According to PBEsol, NaLiMg2F6 (space group Amm2) (at 5 GPa) has a hole mass (harmonic mean over directions) of 2.187 m_e. According to RPBE, NbMoN$_{2}$ (space group P6$_{3}$/mmc, #194) (-3% equibiaxial strain in (0001)) has a density of states within about 0.2 eV of the Fermi level of 0.309 states/eV per atom. At the PET-OMAD-S (machine-learned potential) level, PtPdSi$_{2}$ (space group Pmn2$_{1}$, #31) (uniaxial [100] strain of -3%) shows a volume of 14.6 Å³/atom. At the PBEsol level, TiTaGe2 (space group Pmm2) (-1% biaxial strain in the (100) plane) shows a volume of 16.0 Å³/atom. At the PBE+D4 level, Cs$_{2}$KAgF$_{6}$ (space group Fm$\bar{3}$m, #225) shows an energy of formation of -2.12 eV/atom. At the SevenNet-0 (machine-learned potential) level, Ca$_{2}$NiVO$_{6}$ (space group P4/mmm, #123) shows a lowest optical phonon at the zone centre (negative if imaginary) of -206.7 cm⁻¹. At the PBEsol level, Zr$_{2}$VRu$_{3}$Si$_{3}$ (space group Amm2, #38) (uniaxial [001] strain of +3%) shows a longest distance from Si to its first shell of neighbours of 2.781 Å and a mean transverse strain of -1.071 %. According to r2SCAN+D3(BJ), Sc2InN3 (space group P-3m1) (-1% uniaxial strain along [0001]) has a calculated smallest direct gap of 2.553 eV. According to optB88-vdW, a free-standing 2D crystal of W$_{2}$S$_{3}$Se (uniaxial ΔL/L$_{0}$ = +0.5% along the in-plane direction orthogonal to a shortest lattice vector) has a calculated band gap of 1.87 eV. According to SCAN, NbWO$_{4}$ (space group P2$_{1}$/c, #14) has a density of states within about 0.4 eV of the Fermi level of 0.909 states/eV per atom. At the PBEsol level, NiIn2SnO6 (space group P-6m2) (+3.6% biaxial strain in the (0001) plane) shows a lattice constant a of 3.630 Å, a lattice constant c of 11.23 Å, a density of 6.519 g/cm³, a mean distance to the nearest neighbour of 2.011 Å, a shortest distance from In to its first shell of neighbours of 2.188 Å and a longest distance from In to its first shell of neighbours of 2.455 Å. At the PET-MAD-S 1.6 (machine-learned potential) level, MgBi2SnO6 (space group Cm) (at 5 GPa) shows a volume of 13.2 Å³/atom. According to PBEsol, Li$_{8}$GeO$_{6}$ (space group P6$_{3}$cm, #185) (uniaxial [1$\bar{1}$00] strain of -1%) has a volume of 9.2 Å³/atom. In the lab, unstrained Li8GeO6 (P63cm) shows a volume of 9.37 Å³/atom (diffraction). According to CHGNet 0.3.0 (machine-learned potential), rhombohedral NdOF (space group R-3m) (-4.5% biaxial strain in the (0001) plane, other dimensions held) has an energy relative to the unstrained cell of 58.52 meV/atom and a mean in-plane stress, positive in tension of -16.11 GPa. At the PBEsol level, Ni$_{2}$AuSn (space group Cmcm, #63) (-2.4% equibiaxial strain in (001)) shows a longest distance from Ni to its first shell of neighbours of 2.853 Å and a strain normal to the (001) plane of 2.547 %. At the rev-vdW-DF2 level, B1 VC (+2% biaxial (001) strain at constant perpendicular cell length) shows a density of states within about 0.2 eV of the Fermi level of 0.598 states/eV per atom, a mean Fermi velocity of 4.470 10⁵ m/s, an energy relative to the unstrained cell of 16.91 meV/atom and a mean in-plane stress, positive in tension of 14.34 GPa. At the PET-OMat-S+D3(BJ) (machine-learned potential) level, Mo$_{3}$WS$_{8}$ (space group Imm2, #44) shows a lowest optical phonon at the zone centre (negative if imaginary) of 26.31 cm⁻¹. According to PBEsol, tetragonal SnHgAu<sub>2</sub>Te<sub>4</sub> (space group I-42m) (under an applied pressure of 1 GPa) has a volume of 31.9 Å³/atom. According to PBEsol, Nb$_{2}$TiVS$_{8}$ (space group Cm, #8) has a lattice constant a of 14.30 Å, a lattice constant b of 4.799 Å, a lattice constant c of 7.627 Å, a density of 3.622 g/cm³, a mean distance to the nearest neighbour of 2.309 Å and a β of the conventional cell of 108.6 °. According to SevenNet-0+D3(BJ) (machine-learned potential), PbGeO3 (space group Pm-3m) (-1% uniaxial strain along [001]) has a volume of 11.5 Å³/atom. In the lab, unstrained PbGeO3 (R-3) shows a volume of 17.08 Å³/atom (293 K, diffraction). According to SevenNet-l3i5 (machine-learned potential), CoNiGeSi (space group Pmm2, #25) (uniaxial [100] strain of -0.75%) has a volume of 12.3 Å³/atom. According to PBEsol, Hg$_{5}$SeTe$_{4}$ (space group I$\bar{4}$, #82) has a density of 7.915 g/cm³, a mean distance to the nearest neighbour of 2.747 Å, a lattice constant a of 10.18 Å, a lattice constant c of 6.445 Å and a mean distance from the Hg site to its 4 nearest neighbours of 2.790 Å. At the PBE+D3(BJ) level, orthorhombic ZnGeN$_{2}$ (under +4.5% shear between [001] and [010]) shows a mean electron mass of 0.17 m_e. According to PBE, SnZnSe$_{2}$ (space group P4/mmm, #123) has a lowest optical phonon at the zone centre (negative if imaginary) of -122.6 cm⁻¹. According to PBE, WCrO$_{6}$ (space group P4/mmm, #123) (-1% equibiaxial strain in (001)) has a calculated band gap of 0.00 eV. According to PBEsol, Cu$_{2}$InGaSe$_{4}$ (space group I$\bar{4}$, #82) (uniaxial [001] strain of +1.5%) has an energy relative to the unstrained cell of 0.662 meV/atom and a uniaxial stress, positive in tension of 0.668 GPa. At the r²SCAN level, AlSb (space group F$\bar{4}$3m, #216) (-2.4% equibiaxial strain in (001)) (remark: without LO-TO splitting) shows a top optical phonon of 328 cm-1. When unstrained AlSb (F-43m) is measured, the highest zone-centre phonon is 319 cm⁻¹ (infrared reststrahlen reflectivity). At the HSEsol level, GaAl$_{2}$B$_{3}$N$_{6}$ (space group P3m1, #156) shows a calculated band gap of 4.83 eV. At the PBEsol level, MnNiF4 (space group Cmmm) (-2% biaxial strain in the (001) plane) (remark: doubtful) shows a mean electron mass of 1.81 m_e. At the HSE06 level, MoSSe (space group P-6m2) (+1.6% biaxial strain in the (0001) plane) shows a calculated band gap of 0.71 eV. Measurements on MoSSe (P3m1) find a band gap of 1.96 eV (film, 1 layer, 13 K, scanning tunnelling spectroscopy). At the r²SCAN level, LiAlMn$_{4}$Se$_{8}$ (space group F$\bar{4}$3m, #216) (remark: not the ground state) shows an energy of formation of -0.87 eV/atom. At the r²SCAN level, PbCl$_{2}$ (space group Fm$\bar{3}$m, #225) (uniaxial [110] strain of +1.5%) shows an energy relative to the unstrained cell of 0.488 meV/atom and a uniaxial stress, positive in tension of 0.416 GPa.